Computed values

r²SCAN gives Na4Au2O [P4/nmm] a volume of 17.1 Å³ per atom.

r²SCAN predicts that IrY2Zr [Pnma, No. 62] has a volume of 25.5 Å³ per atom.

B3LYP predicts that ZnCN2 [I-4m2] has a volume of 13.6 Å³ per atom. Experimentally, ZnCN2 (I-42d) has a volume of 13.16 Å³/atom (293 K, diffraction).

r2SCANh gives CdCsP7 [R3, No. 146] a volume of 31.1 Å³ per atom.

r²SCAN predicts that CuSc2Tc [Pmma, No. 51] has a volume of 17.0 Å³ per atom.

r2SCAN+rVV10 predicts that Be7MgTe8 [C2, No. 5] has a volume of 23.6 Å³ per atom.

r2SCAN+U predicts that HMoO2 [I4/m, No. 87] has a volume of 11.9 Å³ per atom.

r²SCAN predicts that BeSb2 [I4_1/amd, No. 141] has a volume of 26.8 Å³ per atom.

r²SCAN predicts that ordered PbHf0.5Ti0.5O3 [R3, No. 146] has a volume of 16.8 Å³ per atom.

r2SCANh predicts that Al2As3In [Cmc2_1, No. 36] has a volume of 24.4 Å³ per atom.

r2SCAN0 gives AsBa2O12Rb3W2 [P2_1, No. 4] a volume of 20.9 Å³ per atom.

r²SCAN predicts that CoReTb [Cmcm, No. 63] has a volume of 17.3 Å³ per atom.